formula, symmetry, case, functional, remark, V/N [Å³ per atom], observed
HgMg₃STe₃, P3m1, -, r²SCAN, -, 31.2, -
LuInC₃N₆, R3c, -, r²SCAN-L, -, 14.8, -
Y₆Ge₃Se₂S, C2/m, ε_biax = -0.75% in the (001) plane, HSE, -, 24.3, -
ZnMnO3, R-3, -, r²SCAN+rVV10, -, 9.6, -
Zr₈Pt₂AgAu, I4/mmm, ε_biax = -1.6% in the (100) plane, MACE-MPA-0 (machine-learned potential), -, 20.1, -
W₇Ir, C2/m, -, r²SCAN, -, 15.7, -
ScIn3O6, R3, -, r²SCAN, -, 12.5, -
WMo₂O₈, P3̄m1, -, rVV10, -, 15.6, -
LaYO₂F₂, P4mm, -, GGA-PBEsol, -, 14.4, -
MnSiO₃, R3̄, ε_biax = -0.8% in the (0001) plane, HSE, -, 9.3, unstrained MnSiO3 (P-1): volume 11.60 Å³/atom (diffraction)
BaSrAg₄Ge₂Si₂, Amm2, ε_biax = +3% in the (001) plane, GGA-PBEsol, -, 21.5, -
ScZnGaAl, Pmmm, -, MACE-MPA-0 (machine-learned potential), -, 16.9, -
SrRh2B2N, I4/mmm, -, HSE, -, 12.4, -
LaCuP, I41md, -, r²SCAN, -, 20.0, -
KSnSe2S, P-1, -, HSE, doubtful: it relaxed to a cell whose proportions differ from the given one's by over 8%, 32.1, -
RhInO₄, P2₁/c, -, GGA-PBEsol, -, 11.5, -
AlTaO₄, I4₁md, -, GGA-PBEsol, -, 10.3, AlTaO4 (C2/m): volume 11.73 Å³/atom (diffraction)
RbAuSeSO8, P1, -, GGA-PBEsol, -, 16.0, -
HfNbN₂, Pmma, -, SCAN, -, 11.1, -
Fr₂MgZnI₆, P3̄m1, -, PET-MAD-S 1.6 (machine-learned potential), -, 41.1, -
BeMgZn₂S₄, P4̄2m, ε_biax = -1.5% in the (100) plane, MS1, -, 18.8, -
Na₂CdSnTe₄, I4̄, -, HSE, -, 38.6, -
CsPdO₆Br, P312, -, HSE, -, 16.3, -
MgZr₃N, Pm3̄m, -, WC, -, 18.2, -